First-principles data

Crystal, Space group, Case, Method, Remark, Result, experiment
K2S2O4ClF, "Pm, monoclinic", uniaxial [100] strain of -3%, r²SCAN, doubtful, electron effective mass m* 0.42 m_e, -
Yb2SnTiO6, "P4/mmm, tetragonal", -, PBEsol, -, ΔE_f -2.85 eV/atom, -
Ag5Al3, "C2, monoclinic", -, LDA, doubtful, average DOS within approximately ±0.2 eV of the Fermi level 0.272 states/eV per atom, -
As2P5I3, "Cm, monoclinic", -, LDA, doubtful: it includes the strain energy of another functional's geometry, ΔE_f -0.03 eV/atom, -
Cu3Mn2VO6, Cm, -, r²SCAN, -, maximum atom-resolved spin moment 3.850 Bohr magnetons, -
ordered W0.5Mo0.5S1.5Se0.5, "P3m1, trigonal", -, PBE0@PBE, -, theoretical band gap 1.86 eV, -
rutile-type zirconia, -, -, PBEsol, doubtful: it includes the strain energy of another functional's geometry, ΔE_f -3.54 eV/atom, "ZrO2 (α, monoclinic, P21/c): formation enthalpy -263.04 kcal/mol, or -3.8022 eV/atom (single crystal, 298.15 K)"
InLiO, "P4/mmm, tetragonal", -, PBE, -, volume per atom 14.0 Å³ per atom, -
TiTa3Ru4, Cmmm, -, BLYP, doubtful: it includes the strain energy of another functional's geometry, ΔE_f -0.42 eV/atom, -
CsCl-type ruthenium monosilicide, -, uniaxial [001] strain of -1.5%, PET-MAD-S 1.6 (machine-learned potential), -, volume per atom 12.3 Å³ per atom, -
SnZnO2, "P4mm, tetragonal", -, mBJ, -, harmonic mean of the directional hole effective masses 1.401 m_e, -
NbS2, P-3m1, -, GFN1-xTB (tight binding), without LO-TO splitting, ω_max(Γ) 354 cm-1, "NbS2 (3-layer polytype, R3m): highest zone-centre phonon 450 cm⁻¹ (Raman spectroscopy)"
ordered Hf0.5Zr0.5O2, "P-4m2, tetragonal", uniaxial [001] strain of +3.6%, GW (G₀W₀@PBE), -, theoretical band gap 6.02 eV, -
ordered ZnGe0.25Si0.75N2, "P-4, tetragonal", -, mBJ, -, harmonic mean of the directional hole effective masses 1.635 m_e, -
CaSeS, "Cc, monoclinic", -, MACE-MPA-0 (machine-learned potential), -, lowest zone-center optical phonon frequency (negative if imaginary) 35.13 cm-1, -
nickel phosphorus trisulfide (NiPS3), "C2/m, monoclinic", uniaxial [010] strain of +1.2%, PBE+D3(BJ), not the ground state, total magnetic moment per atom 0.39 Bohr magnetons per atom, -
Hf2ZrVO8, "Cmmm, orthorhombic", ε_biax = -3.6% in the (001) plane, PBEsol, -, total magnetic moment per atom 0.08 Bohr magnetons per atom, -
ZrMoSe4, "P-6m2, hexagonal", -, PBE, doubtful: it includes the strain energy of another functional's geometry, ΔE_f -0.87 eV/atom, -
ZrSnSe4, -, "atomically thin sheet, -1% in-plane biaxial strain", RPBE, -, theoretical band gap 0.00 eV, -
AsGa2AlN4, "P-42m, tetragonal", -, PBEsol, -, average DOS within approximately ±0.2 eV of the Fermi level 0.164 states/eV per atom, -
CrTiCN, "Pmmm, orthorhombic", ε_biax = -1.2% in the (001) plane, PBE, -, average DOS within approximately ±0.4 eV of the Fermi level 0.197 states/eV per atom; maximum atom-resolved spin moment 2.257 Bohr magnetons; strain energy per atom 5.543 meV atom⁻¹; average in-plane stress (tensile positive) -7.857 GPa, -
Ba2BiTaO6, R-3, "+2% biaxial strain in the (0001) plane, other dimensions held", PBEsol, -, strain energy per atom 12.20 meV atom⁻¹; average in-plane stress (tensile positive) 5.857 GPa, -
NbSbO5, Cc, -0.8% biaxial strain in the (001) plane, MACE-MPA-0 (machine-learned potential), -, volume per atom 12.3 Å³ per atom, -
TaTe2, R-3m, -, PBE+D3(BJ), -, theoretical density 9.336 g cm⁻³; average distance from each atom to its closest neighbor 2.789 Å; cell parameter a 3.615 Å; length of lattice vector c 20.56 Å; average distance from the Te site to its 3 nearest neighbors 2.789 Å, density 9.4 g/cm³ (rhombohedral)